Formula & Space group & Case & observed & Theory & Result \\
\hline
AlB2As3 & #187 & - & - & DFT-LDA & density of states within about 0.4 eV of the Fermi level 0.262 states/eV per atom \\
In2GaP2Sb & P3m1 & +1.5% shear strain between [0001] and [11-20] & - & PET-MAD-S 1.6+D3(BJ) (machine-learned potential) & energy relative to the unstrained cell 0.377 meV/atom; shear stress 0.344 GPa \\
HgInAlTe4 & #82 & - & - & MACE-MPA-0 (machine-learned potential) & shear modulus (Hill average) 14.23 GPa; Young's modulus (Hill average) 36.08 GPa; elastic constant C11 36.44 GPa; elastic constant C12 18.46 GPa; elastic constant C13 20.90 GPa; elastic constant C33 40.44 GPa \\
Co2ZrSnH6 & #38 & opposite spins on successive (100) layers & - & DFT-LDA & density of states within about 0.2 eV of the Fermi level 0.486 states/eV per atom \\
Co3Mn2S2 & #166 & biaxial ε∥ = -3%, (0001) plane & - & PET-OMat-S (machine-learned potential) & volume 13 Å³ per atom \\
SnSi2O6 & #21 & - & - & rSCAN & hole mass (harmonic mean over directions) 1.989 m_e \\
CoNiGe2 & #26 & under uniaxial strain of +0.5% in the [010] direction & - & MACE-MPA-0 (machine-learned potential) & volume 13 Å³ per atom \\
InGaAl2O6 & Cm & -1% uniaxial strain along [100] & - & GGA-PBEsol & lattice constant a 12.22 Å; lattice constant b 3.082 Å; lattice constant c 5.877 Å; density 5.151 g/cm³; mean distance to the nearest neighbour 1.851 Å; shortest distance from In to its first shell of neighbours 2.101 Å \\
AgBi3 & #221 & - & - & GGA-PBE & lattice constant a 4.873 Å; density 10.54 g/cm³; mean distance to the nearest neighbour 3.446 Å \\
cubic perovskite SrSnO3 & - & at 5 GPa & SrSnO3 (Pnma) at ambient pressure: volume = 13.07 Å³/atom (diffraction) & GGA-PBEsol & volume 13 Å³ per atom \\
WHfO4 & #65 & cell parameters taken from WTiO4 & - & GGA-PBE & mean distance to the nearest neighbour 1.968 Å; mean distance from the Hf site to its 6 nearest neighbours 2.029 Å \\
stannite-type Cu2FeSnSe4 & - & - & - & GGA-PBEsol & volume 22 Å³ per atom \\